First-principles data

Task: estimate the PBEsol+D3(BJ) result for As substituting for P in Cd3PI3 (Pm) (1 in 4).
Answer: calculated maximum bandgap in the neighbourhood of the Fermi energy 1.148 eV and calculated E_LUMO − E_HOMO 1.148 eV

Q: What does r²SCAN+D3(BJ)-ATM give for Ge substituting for Bi in K2Ca2SbBi (P4mm) (1 in 4)?
A: The calculated maximum bandgap in the neighbourhood of the Fermi energy is 0.958 eV and the calculated E_LUMO − E_HOMO is 0.250 eV.

Q: What does r2SCAN give for Sb substituting for Si in Sn3Si3N8 (P-6) (1 in 6)?
A: The calculated maximum bandgap in the neighbourhood of the Fermi energy is 1.057 eV and the calculated E_LUMO − E_HOMO is 0.000 eV.

Task: estimate the r2SCAN result for mercury incorporated on the indium sublattice (HgIn) in AgCuGaInSe4 (I-4) (sublattice concentration 1/4).
Answer: calculated maximum bandgap in the neighbourhood of the Fermi energy 0.355 eV and calculated E_LUMO − E_HOMO 0.000 eV

Q: What does HSE06 give for orthorhombic cadmium diphosphide?
A: The calculated maximum bandgap in the neighbourhood of the Fermi energy is 2.113 eV and the calculated E_LUMO − E_HOMO is 2.113 eV.
Experiment gives CdP2 (P43212) a band gap of 2.06 eV (single crystal, 300 K).

Q: What does r²SCAN+D3(BJ) give for Na2O6SiTe (R3)?
A: The calculated maximum bandgap in the neighbourhood of the Fermi energy is 4.264 eV and the calculated E_LUMO − E_HOMO is 4.264 eV.

Q: What does WC give for cadmium incorporated on the silicon sublattice (CdSi) (site 2 of 4) in silicon(IV) oxide (P1) (sublattice concentration 1/8)?
A: The calculated maximum bandgap in the neighbourhood of the Fermi energy is 3.795 eV and the calculated E_LUMO − E_HOMO is 0.190 eV.
As measured, undoped SiO2 (phase not stated) has a band gap of 9.0 eV (300 K).

Q: What does HSE06 give for a neutral vacancy on the magnesium sublattice (VMg) in Mg2SiTe4 (I-42m) (calculated in a cell of 56 atoms)?
A: The calculated maximum bandgap in the neighbourhood of the Fermi energy is 2.000 eV.

Q: What does r²SCAN+rVV10 give for niobium incorporated on the vanadium sublattice (Nb(V)) in FO4VZr (C2/m) (sublattice concentration 1/4)?
A: The calculated maximum bandgap in the neighbourhood of the Fermi energy is 3.230 eV and the calculated E_LUMO − E_HOMO is 3.230 eV.

Task: estimate the GW (G₀W₀@PBEsol) result for AlCdSbTe (R3m).
Answer: calculated maximum bandgap in the neighbourhood of the Fermi energy 1.434 eV and calculated E_LUMO − E_HOMO 1.434 eV

Task: estimate the optB88-vdW result for InGaZnO4 (R3m).
Answer: calculated maximum bandgap in the neighbourhood of the Fermi energy 1.355 eV and calculated E_LUMO − E_HOMO 1.355 eV
In experiments on InGaZnO4 (R-3m), the band gap is 3.5 eV (single crystal).

Task: estimate the r2SCAN result for chlorine incorporated on the bromine sublattice (ClBr) in Br2CsTl (R-3m) (sublattice concentration 1/14).
Answer: calculated maximum bandgap in the neighbourhood of the Fermi energy 3.660 eV and calculated E_LUMO − E_HOMO 3.660 eV

Q: What does HSE06 give for a neutral vacancy on the germanium sublattice (VGe) in GeSi2Sn3 (I-4m2) (calculated in a cell of 30 atoms)?
A: The calculated maximum bandgap in the neighbourhood of the Fermi energy is 0.297 eV and the calculated E_LUMO − E_HOMO is 0.000 eV.

Task: estimate the HSE06 result for a neutral vacancy on the tellurium sublattice (VTe) (next to 2 Cd and 2 Zn) in CdSTe3Zn3 (Pmm2) (calculated in a cell of 32 atoms).
Answer: calculated maximum bandgap in the neighbourhood of the Fermi energy 2.020 eV and calculated E_LUMO − E_HOMO 2.020 eV

Q: What does DD-RSH-CAM give for Al3GaIn2Sb6 (Pmm2)?
A: The calculated maximum bandgap in the neighbourhood of the Fermi energy is 1.096 eV and the calculated E_LUMO − E_HOMO is 1.096 eV.

Task: estimate the HSE06 result for zirconium incorporated on the copper sublattice (ZrCu) in BaCu2O2 (I41/amd) (sublattice concentration 1/12) (remark: doubtful: a hybrid seldom loses a moment, so this one has probably kept a false state from its start).
Answer: calculated maximum bandgap in the neighbourhood of the Fermi energy 1.286 eV, calculated E_LUMO − E_HOMO 0.000 eV, total spin moment per cell 0.000 μ_B and highest spin magnetic moment among all atomic sites 0.093 μ_B

Task: estimate the DD-r²SCANH result for Al2Se4Te (I4/m).
Answer: calculated maximum bandgap in the neighbourhood of the Fermi energy 2.317 eV and calculated E_LUMO − E_HOMO 2.317 eV

Q: What does HSE06 give for TiGeO4 (P21212)?
A: The calculated maximum bandgap in the neighbourhood of the Fermi energy is 3.860 eV and the calculated E_LUMO − E_HOMO is 3.860 eV.

Q: What does DD-RSH-CAM give for a neutral Y vacancy in YAlN2 (P-4m2) (32-atom cell)?
A: The calculated maximum bandgap in the neighbourhood of the Fermi energy is 1.186 eV, the calculated E_LUMO − E_HOMO is 1.186 eV, the total spin moment per cell is 3 μ_B and the highest spin magnetic moment among all atomic sites is 0.603 μ_B.

Q: What does HSE06 give for Ca2Na3O6Ta (Fddd)?
A: The calculated maximum bandgap in the neighbourhood of the Fermi energy is 5.899 eV and the calculated E_LUMO − E_HOMO is 5.899 eV.

Task: estimate the DD-RSH-CAM result for sulfur incorporated on the tellurium sublattice (STe) (next to 2 Cd and 2 Mg) in Cd3MgTe4 (Amm2) (sublattice concentration 1/16).
Answer: calculated maximum bandgap in the neighbourhood of the Fermi energy 2.123 eV and calculated E_LUMO − E_HOMO 2.123 eV

Task: estimate the MN15 result for NaSr2LaS4 (P2/m).
Answer: calculated maximum bandgap in the neighbourhood of the Fermi energy 3.858 eV and calculated E_LUMO − E_HOMO 3.858 eV

Q: What does LDA give for tin incorporated on the antimony sublattice (SnSb) in Na2SbScTe4 (P2/m) (sublattice concentration 1/4)?
A: The calculated maximum bandgap in the neighbourhood of the Fermi energy is 0.849 eV and the calculated E_LUMO − E_HOMO is 0.000 eV.

Task: estimate the HSE06 result for a 2D sheet of S10Sn2Ti2Zr.
Answer: calculated maximum bandgap in the neighbourhood of the Fermi energy 1.437 eV and calculated E_LUMO − E_HOMO 1.437 eV

Task: estimate the M05 result for a neutral vacancy on the chlorine sublattice (VCl) in Al2BrClTe2 (Cm) (calculated in a cell of 36 atoms).
Answer: calculated maximum bandgap in the neighbourhood of the Fermi energy 1.728 eV, calculated E_LUMO − E_HOMO 1.728 eV, total spin moment per cell 1 μ_B and highest spin magnetic moment among all atomic sites 0.213 μ_B

Task: estimate the evGW@r²SCAN result for selenium incorporated on the sulfur sublattice (SeS) (3-fold site) in AgAuS2 (P21/c) (12.5% Se-doped) (remark: doubtful: the k-points may have missed a band edge, or a crossing of bands).
Answer: calculated maximum bandgap in the neighbourhood of the Fermi energy 1.417 eV and calculated E_LUMO − E_HOMO 1.417 eV

Q: What does r²SCANh give for hexagonal diamond elemental silicon (P63/mmc)?
A: The calculated maximum bandgap in the neighbourhood of the Fermi energy is 1.110 eV and the calculated E_LUMO − E_HOMO is 1.110 eV.
As measured, it has a band gap of 1.2 eV (4-layer polytype, optical transmission).

Q: What does r2SCAN give for LaTaN2O (Pmc21)?
A: The calculated maximum bandgap in the neighbourhood of the Fermi energy is 1.600 eV and the calculated E_LUMO − E_HOMO is 1.600 eV.
In experiments on LaTaN2O (phase not stated), the optical gap is 2.0 eV (powder, diffuse reflectance onset).

Task: estimate the PBEsol result for Ga2Al5SiP2Sb6 (Cm) (middle pair).
Answer: calculated maximum bandgap in the neighbourhood of the Fermi energy 0.230 eV and calculated E_LUMO − E_HOMO 0.000 eV

Q: What does PBE0-1/3 give for F2ILa (R-3m)?
A: The calculated maximum bandgap in the neighbourhood of the Fermi energy is 6.140 eV and the calculated E_LUMO − E_HOMO is 6.140 eV.

Task: estimate the rVV10 result for Mo2S10Sn2W (P1).
Answer: calculated maximum bandgap in the neighbourhood of the Fermi energy 0.360 eV and calculated E_LUMO − E_HOMO 0.360 eV

Task: estimate the optB88-vdW result for P substituting for N in La3NTe3 (C2/m) (1 in 4).
Answer: calculated maximum bandgap in the neighbourhood of the Fermi energy 1.056 eV and calculated E_LUMO − E_HOMO 1.056 eV